First-principles data

Q: What does VASP (PBEsol, Makov-Payne) give for F on a 3-fold site in a 4 nm HfO2 film over a 1.22 nm SiO2 interfacial layer with a +0.2 V dipole layer?
A: The binding energy is 0.000 eV, the log₁₀ of the V_th drift in mV is -0.0598, the log10 of the gate leakage J_leak in A cm⁻² is -4.36 and the log10 of the RTN magnitude in µV is 2.47.

Task: estimate the r2SCAN+rVV10 result for tetragonal ZrGeTe in I4/mmm, no. 139.
Answer: crystal density 7.45 g/cm3, decomposition energy (negative if stable) 84 meV/atom, atomisation energy per atom 5.02 eV per atom and Fermi-level density of states 0.21 per eV per atom
As measured, ZrGeTe (tetragonal, P4/nmm) has a density of 7.66 g/cm³ (X-ray density).

Q: What does VASP (PBEsol) give for beryllium-doped BAs with a dopant concentration of 10^19.3 cm⁻³, annealed at 750 °C after growth at 750 °C, an anion share of 1 and a hydrogen partial pressure of 10^−2 bar (remark: an upper limit)?
A: The log10 of the compensating charge concentration in cm⁻³ is 12.

Task: estimate the r2SCAN result for orthorhombic KNiIn4 in Cmcm, no. 63.
Answer: net magnetic moment μ 0.00 μ_B/atom

Task: estimate the r2SCAN result for tetragonal cerium fluorosulfide (CeSF) in P4/nmm, no. 129.
Answer: formation energy per atom -3.36 eV per atom

Q: What does r2SCAN+D4 give for tetragonal lutetium oxyfluoride (LuOF) in P4/nmm, no. 129?
A: The crystal density is 9.26 g/cm3.

Q: What does PBEsol give for the AlGa2InAs4-on-Ga3InAs4 stack (Ga3InAs4 strain +0.8%, cation-first sequence)?
A: The unsigned barrier strain is 0.734 %.

Q: What does r2SCAN (on a learned potential's structures, which DFT didn't relax again where its forces were small, with any size correction from that potential's own relaxations) give for monoclinic disodium cyanamide (Na2CN2) in C2/m, no. 12 (ion: Na, by: vacancy, directions: 3)?
A: The E_m (Na vacancy, 3D) is 0.44 eV.

Task: estimate the r2SCAN+rVV10 result for KCaP in Pnma.
Answer: volume 28.0 Å^3/atom

Q: What does VASP (LDA) give for a surface layer doped with phosphorus (2×10¹⁹ cm⁻³, initially 30 nm deep) in germanium with 5×10¹⁷ cm⁻³ background gallium after 1300 s of diffusion at 680 °C?
A: The active dopant concentration at the surface is 1.76 10¹⁹ cm⁻³.

Q: What does r2SCAN give for tetragonal TbTc2Si2 in I4/mmm, no. 139?
A: The volume is 17.1 Å^3/atom.

Task: estimate the r2SCAN result for orthorhombic MgPdPt in Cmmm, no. 65.
Answer: formation energy per atom -0.63 eV per atom

Q: What does r2SCAN+rVV10 give for the (001) surface of tetragonal KHf3Sb2 in P4/mmm, no. 123?
A: The work function φ is 1.90 eV.

Q: What does r2SCAN+U, of the electrons alone, at long wavelengths give for rhombohedral Bi2CoAlO6 in R3, no. 146?
A: The real part of the refractive index is 2.558 and the birefringence δ is 0.075.

Task: estimate the HSE06+D3 result for ZrNCl in R-3m.
Answer: calculated electronic band gap 2.72 eV
As measured, ZrNCl (R-3m) has a band gap of 3.0 eV.

Task: estimate the r2SCAN result for Eu2Pd2In in C2/c.
Answer: volume 24.1 Å^3/atom